- wurtzite zinc(II) selenide: PET-OMat-S (machine-learned potential) isotropic average of the lattice thermal conductivity tensor at 300 K 13.64 W/(m·K), basal-plane (⊥ c) lattice thermal conductivity at T = 300 K 13.43 W/(m·K), lattice thermal conductivity parallel to c (300 K) 14.06 W/(m·K), κl,avg (300 K, no isotope scattering) 14.31 W/(m·K) [lab value: ZnSe (F-43m): thermal conductivity 0.19 W/(cm K) (300 K, lattice part); ZnSe (cubic, F-43m): thermal conductivity 18 W/(m K) (single crystal)]
- rutile MgF2 (space group P42/mnm): PBE0@PBE theoretical minimum direct band gap 10.14 eV [lab value: optical gap 11.8 eV (single crystal, approximate one-photon absorption edge)]
- cristobalite-type BPO4 (space group I-4): PET-OMAD-S (machine-learned potential) volume 10.7 A^3/atom [lab value: volume 10.38 Å³/atom (diffraction)]
- MgZn2O3 (space group P3m1): PBEsol lattice parameter along the a axis 3.227 Å, unit cell dimension c 7.857 Å, crystallographic density Dx 4.760 g/cm3, average distance from each atom to its closest neighbor 1.968 Å, minimum first-shell coordination distance d_min of Mg 1.962 Å, maximum first-shell Mg–neighbour separation r_max 1.976 Å
- RuAgCu2 (space group P3m1): r2SCAN volume 13.6 A^3/atom
- gamma-dimagnesium silicate, (001) plane strained biaxially by +1.6%: PBEsol crystallographic density Dx 3.474 g/cm3, average distance from each atom to its closest neighbor 1.786 Å, minimum first-shell coordination distance d_min of O 1.680 Å, maximum first-shell O–neighbour separation r_max 1.680 Å, (001) out-of-plane strain -1.078 % [lab value: unstrained Mg2SiO4 (ringwoodite (γ, spinel), Fd-3m): density 3.55 g/cm³]
- KLiSe (space group P4/nmm): PET-OMAD-S (machine-learned potential) bulk modulus B0 25 GPa
- ordered Sn0.5Ge0.5S0.5Se0.5 (space group R3m), (0001) plane strained biaxially by -1.5%: PBEsol (0001) out-of-plane strain 1.745 %
- PtAg (space group I41/amd): PBEsol volume 15.7 A^3/atom
- Hf2Pd (space group I4/mmm), (001) plane strained biaxially by -0.5%: SevenNet-0 (machine-learned potential) lowest optical-branch frequency at the BZ center (negative for an imaginary mode) 85.45 cm⁻¹
- NaAlSi (space group P4/nmm), (001) plane strained biaxially by -1%: PBE DOS near EF (about ±0.2 eV) 0.144 states/eV per atom
- Ag (space group Fm-3m), at 4.5 GPa: PBEsol average band velocity magnitude at EF 14.28 10⁵ m/s, Drude ħω_p (rms average over x, y and z) 9.347 eV, product of resistivity and electron mean free path, averaged over directions 8.172 10⁻¹⁶ Ω m² [lab value: Ag (Fm-3m) at ambient pressure: plasma energy 9.01 eV]
- Na2O (space group Fm-3m): r2SCAN+rVV10 volume 13.6 A^3/atom [lab value: volume 14.25 Å³/atom (diffraction)]
- NaCl-type sodium hydride: PBEsol volume 13.8 A^3/atom [lab value: volume 14.53 Å³/atom (diffraction)]
- HfZn3 (space group Fm-3m): PBEsol (remark: without LO-TO splitting) highest phonon wavenumber at q = 0 (without LO–TO splitting) 188 cm⁻¹
- ordered Mg0.5Cd0.5Se (space group R3m): PET-OMAD-S (machine-learned potential) bulk modulus B0 49 GPa